DFT results

According to PBE+D3(BJ), trigonal MoWSe3Te (P3m1) has an a-axis length of 3.329 Å and a c-axis length of 25.96 Å.

At the r2SCAN meta-GGA level, N substituting for C (site 5 of 6) in ZrNb3Si2C6 (P3m1) (4.17% N) shows an a-axis length of 3.307 Å, a c-axis length of 16.73 Å, an average distance from the dopant site to its nearest neighbor of 1.791 Å and a relative change in volume per atom of -0.537 %.

According to DFT (PBEsol), Co on the Pd site in trigonal Ni2Pd (P-3m1) (25% Co-doped) has an a-axis length of 2.558 Å, a c-axis length of 6.138 Å, an average distance from the dopant site to its 12 nearest neighbors of 2.549 Å and a relative change in volume per atom of -3.321 %.

According to DFT (PBEsol), tetragonal zinc silicate (I-42d) has an a-axis length of 7.032 Å and a c-axis length of 6.440 Å. When it is measured, a = 7.007, c = 6.464 Å (diffraction structure refinement).